Calculations on NaYNiWO6 in P21 with r²SCAN+U yield an atomic volume of 11.3 Å³ per atom. In the lab, NaYNiWO6 (P21) shows a volume of 11.32 Å³/atom (300 K, diffraction).
Calculations on SrCaAgZn in F-43m, no. 216 with DFT (r2SCAN) yield an atomic volume of 27.2 Å³ per atom.